First-principles data

Compound & Space group & System & Functional & Remark & Result & observed \\
\hline
orthorhombic ordered W$_{0.25}$Mo$_{0.75}$ & Immm & with the lattice vectors of TiMo$_3$ & HSE & - & lowest optical phonon at the zone centre (negative if imaginary) 134.4 cm⁻¹ & - \\
cubic AlNaCs$_2$F$_6$ & Fm-3m & - & B3LYP & without LO-TO splitting & top optical phonon 508 cm⁻¹ & - \\
triclinic Se$_5$S$_3$ & P1 & - & HSE06+D3 & without LO-TO splitting & top optical phonon 421 cm⁻¹ & - \\
hexagonal nickel monoboride & P6$_3$/mmc & - & r²SCAN & - & calculated band gap 0.00 eV & NiB (Cmcm): band gap = 0 eV (metallic, no gap) \\
rhombohedral Al$_2$NP & R3m & -3.6% (0001) biaxial strain, out-of-plane dimension fixed & HSE06+D3(BJ) & - & calculated band gap 0.00 eV & - \\
Ca6SnSe2S6 & Fm-3m & - & HISS+SOC & - & calculated smallest direct gap 2.546 eV; hole mass (harmonic mean over directions) 0.554 m_e; shear modulus (Hill average) 34.41 GPa; Young's modulus (Hill average) 84.59 GPa; elastic constant C11 110.2 GPa; elastic constant C12 22.91 GPa & - \\
FeB-type TiSi & Pnma & - & HSE & without LO-TO splitting & top optical phonon 473 cm⁻¹ & - \\
rhombohedral Ga$_7$N$_3$As$_4$ & R3 & - & r²SCAN & - & energy of formation -0.33 eV per atom & - \\
hexagonal AlNb$_4$C$_2$P & P-6m2 & - & HISS & - & density of states within about 0.2 eV of the Fermi level 0.304 states/eV per atom & - \\
tetragonal AlB$_4$N$_5$ & I-4m2 & under biaxial strain of -0.75% in the (001) plane & r²SCAN & without LO-TO splitting & top optical phonon 1226 cm⁻¹ & - \\
cubic Mg$_3$CaTe$_4$ & P-43m & - & GGA-PBEsol & - & volume 35.7 Å³ per atom & - \\
tetragonal Ga$_2$ZnCuBa & I-4m2 & - & HSE & - & volume 21.8 Å³ per atom & - \\
orthorhombic CuTi$_5$ & Cmmm & - & GGA-PBEsol & - & bulk modulus 122 GPa & - \\
tetragonal InW$_2$Si$_3$ & P4mm & - & DFT-LDA & - & density of states within about 0.2 eV of the Fermi level 0.382 states/eV per atom & - \\
cubic tribarium silicate & P-43m & - & HSE & - & lattice constant a 5.481 Å; density 5.244 g/cm³; mean distance to the nearest neighbour 2.120 Å & - \\
KHfO3 & C2/m & - & HSEsol+SOC & - & mean electron mass 1.06 electron masses & - \\
NiInSn & Ima2 & - & r²SCAN & doubtful: the cell and its end members may not have kept one structure & energy of mixing from NiIn2 and NiSn2 in the I4/mcm structure -25.63 meV/atom & - \\
tetragonal ordered Zr$_{0.5}$Hf$_{1.5}$Ta & P4/mmm & - & GGA-PBEsol & - & energy of formation 0.15 eV per atom & - \\
monoclinic BaAgBiS3 & P21/m & - & mTASK & doubtful & hole mass (harmonic mean over directions) 1.693 m_e & - \\
α-silver gallium oxide & R-3m & [11-20] axis strained uniaxially by +1% & DD-r2SCANH & - & calculated band gap 2.48 eV & unstrained AgGaO2 (R-3m): optical gap = 2.4 eV (powder, optical onset) \\
orthorhombic BiScOS$_2$ & Ima2 & - & GGA-PBEsol & - & energy of formation -1.55 eV per atom & - \\
monoclinic Cd$_2$Sn$_2$AsBiSb$_2$ & C2 & - & PET-MAD-S 1.6 (machine-learned potential) & - & lowest optical phonon at the zone centre (negative if imaginary) 35.15 cm⁻¹ & - \\
tetragonal TaTi$_2$ScO$_8$ & I-4m2 & - & GGA-PBEsol & - & elastic constant C33 372.6 GPa; elastic constant C44 12.62 GPa; Poisson's ratio (Hill average) 0.417 & - \\
Sn3SSe5 & R3 & +3.6% shear strain between [1-100] and [11-20] & r2SCAN+D3(BJ) & - & lowest optical phonon at the zone centre (negative if imaginary) 63.91 cm⁻¹ & - \\
tetragonal PtYMgGe$_2$ & I-4m2 & - & OFR2 & - & calculated band gap 0.00 eV & - \\
tetragonal AlGa$_2$InAs$_4$ & I-42m & - & vdW-DF-cx & - & calculated band gap 0.62 eV & - \\
orthorhombic Ta$_2$AlLaO$_8$ & Imm2 & - & MACE-MPA-0 (machine-learned potential) & - & energy of formation -3.12 eV per atom & - \\
monoclinic AlSn$_3$Ca$_2$ & Cm & - & r²SCAN & - & energy of formation -0.43 eV per atom & - \\
Zr2N2Se & P63/mmc & +1% biaxial strain in the (0001) plane & HSE & without LO-TO splitting & top optical phonon 676 cm⁻¹ & - \\
monoclinic ZrHf$_2$Se$_4$S$_2$ & Cm & - & r²SCAN & - & mean distance from S to its 3 nearest neighbours 2.553 Å; mean distance from Se to its 3 nearest neighbours 2.667 Å & - \\
CuSc4C2S & P-6m2 & - & GGA-PBEsol & - & energy of formation -0.85 eV per atom & - \\
tetragonal YLa$_2$MgN & P4/mmm & - & GGA-PBEsol & - & density 5.577 g/cm³; mean distance to the nearest neighbour 2.626 Å; lattice constant a 5.154 Å; lattice constant c 4.540 Å; mean distance from the Y site to its 12 nearest neighbours 3.504 Å & - \\